We ran SCAN on orthorhombic perovskite KNbO₃ (uniaxial strain ε = -1% along [100]) and found that its computed minimum direct energy gap is 3.686 eV.
When ordered Zr₀.₅Ti₀.₅O₂ (I4̄m2) (uniaxial strain ε = +3% along [001]) is calculated with HSEsol, the computed minimum direct energy gap is 3.922 eV. As measured, unstrained Zr0.5Ti0.5O2 (alloy, Pbcn) has a band gap of 3.65 eV (diffuse reflectance at room temperature).
We ran HSE06@PBE on Pb₂AsTaO₆ (Amm2) (same cell size and shape as Pb₂SbTaO₆) and found that its computed minimum direct energy gap is 2.422 eV.
We ran HSE06 hybrid DFT on BaSrF4 (P4/mmm) and found that its computed minimum direct energy gap is 8.594 eV.